DFT (PBEsol) gives BeHgZn₃Se₅ in Imm2 a volume per atom of 22.4 Å^3/atom. DFT (PBEsol) predicts that HfZr₂Pt₂NiAl₃ in Imm2 has a volume per atom of 16.7 Å^3/atom. HSE06+D3(BJ) gives Ti₂PtSe₆ in C2/m (pressure: 4.5 GPa) a volume per atom of 19.2 Å^3/atom. DFT (PBEsol) predicts that ordered FeTe₀.₅Se₀.₅S in Pm ((100) in-plane biaxial strain of +2%) has a volume per atom of 16.3 Å^3/atom. HSE06 hybrid DFT predicts that SrCa7Ni4 in P1 (+1.5% biaxial strain in the (100) plane) has a volume per atom of 30.8 Å^3/atom. vdW-DF gives C₈H₁₈N₂O₄ in C2/m (pressure: 4 GPa) a volume per atom of 7.4 Å^3/atom. In the lab, C8H18N2O4 (C2/m) at ambient pressure shows a volume of 8.38 Å³/atom (298 K, diffraction). OFR2 predicts that NiPt₂Cu₃ in Pmmm has a volume per atom of 12.6 Å^3/atom. PET-OMat-S (machine-learned potential) predicts that TaTi₅Fe₂ in P4̄m2 has a volume per atom of 15.1 Å^3/atom. r²SCAN+rVV10 gives Os₂B₃ in P6₃/mmc a volume per atom of 9.5 Å^3/atom. PET-MAD-S 1.6 (machine-learned potential) predicts that Fr₄NaAg₃S₄ in C2/m (pressure: 4 GPa) has a volume per atom of 29.8 Å^3/atom. SevenNet-l3i5 (machine-learned potential) predicts that TaZrTi₂O₈ in P422 has a volume per atom of 10.5 Å^3/atom. HSE06 hybrid DFT predicts that CaCO₃ in R32 has a volume per atom of 12.6 Å^3/atom. Experiment gives CaCO3 (R-3c) a volume of 12.27 Å³/atom (diffraction).